palladium thiophosphate in P-3m1, (0001) plane strained biaxially by -0.5%
functional: PBE+D3(BJ)
volume: 22.1 Å³ per atom
experimental value: unstrained Pd3P2S8 (P-3m1): volume 22.54 Å³/atom (diffraction)

cubic NbBaO3
functional: DFT (PBE)
Poisson's ratio (Hill average): 0.277
longitudinal speed of sound in a polycrystal: 6.607 km/s
transverse speed of sound in a polycrystal: 3.672 km/s
elastic Debye temperature: 505.3 K